formula & symmetry & case & functional & result & experimental value \\
\hline
orthorhombic Zn$_2$GaSbN$_4$ & Pna2$_1$, No. 33 & - & r²SCAN & r2SCAN high-frequency relative permittivity 6.41 & - \\
(100) orthorhombic LaRuOsSi$_2$ surface & Cmme, No. 67 & - & r²SCAN & surface energy γ 1.4 J/m2 & - \\
orthorhombic K$_4$NbAlAs$_4$ & I222, No. 23 & - & r2SCAN+rVV10 & crystallographic density D$_x$ 3.17 g cm⁻³; energy relative to the most stable decomposition products -8 meV per atom; E$_{coh}$ 3.34 eV per atom & - \\
orthorhombic OsPt$_2$Sb$_2$As$_2$Te$_2$ & Pca2$_1$, No. 29 & - & r2SCAN+rVV10 & magnetization M 0.0 μB/atom & - \\
tetragonal HgZnSn$_2$P$_4$ & I$\bar{4}$, No. 82 & - & r2SCAN+rVV10 & shallow-donor binding energy in the hydrogenic effective-mass approximation 3.5 meV; effective Bohr radius of a hydrogenic donor 133.3 angstrom; static dielectric constant for point-charge screening 15.2 & - \\
Cs2SrTaO4F & P4/nmm & - & r²SCAN & crystallographic density D$_x$ 4.72 g cm⁻³; E$_{coh}$ 5.45 eV per atom & - \\
monoclinic CuH$_2$S$_4$ & C2/m, No. 12 & - & r2SCAN+rVV10 & magnetization M 0.0 μB/atom & - \\
MoAs2S & P-1 & (001) surface & r²SCAN & work function φ 4.7 eV & - \\
tetragonal Nb$_5$GaAs$_2$ & I4/mcm, No. 140 & - & r²SCAN & magnetization M 0.0 μB/atom & - \\
perovskite CaTiO$_3$ & Pnma, No. 62 & - & r2SCAN+U & formation energy per atom -3.5 eV per atom & formation enthalpy -1660.6 kJ/mol (298 K) \\
monoclinic TiGeO$_4$ & P2/c, No. 13 & - & HSE06 & calculated band gap 3.9 eV & - \\
tetragonal PrB$_2$C$_2$ & P4/mbm, No. 127 & - & r²SCAN & volume per atom 11 Å3/atom & volume 11.07 Å³/atom (diffraction) \\